Computed values

HISS predicts that Ge₇Pb₄Sn (P3m1) has a calculated band gap of 0.00 eV.

BLYP+D3(BJ) gives In2Al3Sb5 (Imm2) a calculated band gap of 0.68 eV.

HSE06 predicts that Li₂O₃Zr (C2/c) has a calculated band gap of 6.20 eV. When Li2O3Zr (C2/c) is measured, the smallest direct gap is 5.5 eV (powder, UV-vis diffuse reflectance).

GGA-PBEsol gives As₂MgO₆ (C2/m) a calculated band gap of 2.45 eV.

r2SCAN+D3(BJ)-ATM gives GaIn₃O₆ (R3) a calculated band gap of 2.09 eV.

LDA predicts that Hf₃Se₂ (I4/mmm) (+1.5% uniaxial strain parallel to [110]) has a calculated band gap of 0.00 eV.

LAK predicts that CdSn2As2 (R-3m) (+3% shear strain between [11-20] and [1-100]) has a calculated band gap of 0.00 eV.

HSE06+D3 predicts that ScBr2I (C2/m) has a calculated band gap of 3.67 eV.

LDA+U predicts that NaFeO3 (R-3) has a calculated band gap of 1.40 eV.

HSEsol predicts that MgCd2Zn2S5 (Imm2) (-1% biaxial strain in the (001) plane) has a calculated band gap of 2.71 eV.

B3LYP gives AgCsMgTe₂ (I4̄m2) (uniaxial [100] strain of +3%, laterally clamped) a calculated band gap of 2.77 eV.

SCAN predicts that GeSiSn₂ (Pmm2) (uniaxial [010] strain of -2.25%, laterally clamped) has a calculated band gap of 0.00 eV.

LDA gives CuNi₂Ta (I4̄m2) a calculated band gap of 0.00 eV.

HISS predicts that CuAl2-type NiTa₂ has a calculated band gap of 0.00 eV. Experiment gives NiTa2 (I4/mcm) a band gap of 0 eV (C16, a metal, no gap).

HSE06 predicts that Au2Sc2SeS3 (Cm) has a calculated band gap of 2.26 eV.

HSE06 gives AgLa₂Sn₃ (Cm) a calculated band gap of 0.00 eV.

evGW0@r2SCAN predicts that Cl₆GeRbSc (P312) ((101̄0)-plane biaxial strain: -0.75%) has a calculated band gap of 6.32 eV.

rSCAN predicts that CsHf₂N₃ (P3̄m1) has a calculated band gap of 1.38 eV.

LDA predicts that MgO₂Zn (P4̄m2) ((001)-plane biaxial strain: -4.5%) has a calculated band gap of 1.83 eV. In experiments on Mg0.5Zn0.5O (alloy), the band gap is 4.5 eV (film, metastable solid solution).

HSE06 predicts that PbS₄Sn (P2₁/c) has a calculated band gap of 0.75 eV.

mBJ gives AgIn2PSe2 (I-4m2) (-0.5% biaxial strain in the (001) plane) a calculated band gap of 0.96 eV.

HISS+SOC gives Cu₂HgSSe₃Ti (Cm) (shear strain of +4.5% between the [001] and [010] directions) a calculated band gap of 1.40 eV.

r2SCAN+SOC gives NbTaWZn (I4/mmm) a calculated band gap of 0.00 eV.

HSE12 predicts that CdMg₂STe₄Zn₂ (Cm) has a calculated band gap of 2.48 eV.

r²SCAN predicts that VMo2B2 (P4/mbm) has a calculated band gap of 0.00 eV.

evGW0@PBEsol predicts that BiK₂S₄Y (P2/m) (+2.25% uniaxial strain parallel to [100]) has a calculated band gap of 3.23 eV.

HSE06 predicts that CsKO₄Sb₂ (C2) has a calculated band gap of 3.31 eV.

HSE06 gives NbPt₂Se₄Te₂ (C2/m) a calculated band gap of 0.00 eV.

HSE06 gives O₅SiV₂ (I4₁/amd) (-4.5% uniaxial strain parallel to [001]) a calculated band gap of 2.24 eV.

HSE06 predicts that HfMo₂N₄Nb (P2/m) (with the lattice vectors of HfZrMo₂N₄) has a calculated band gap of 0.00 eV.

GGA-PBEsol predicts that Hf₃Mo₂Pd (P4/mmm) (with the lattice vectors of Nb₃Mo₂Pd) has a calculated band gap of 0.00 eV.

HISS gives CoN (F4̄3m) (3 GPa) a calculated band gap of 0.00 eV.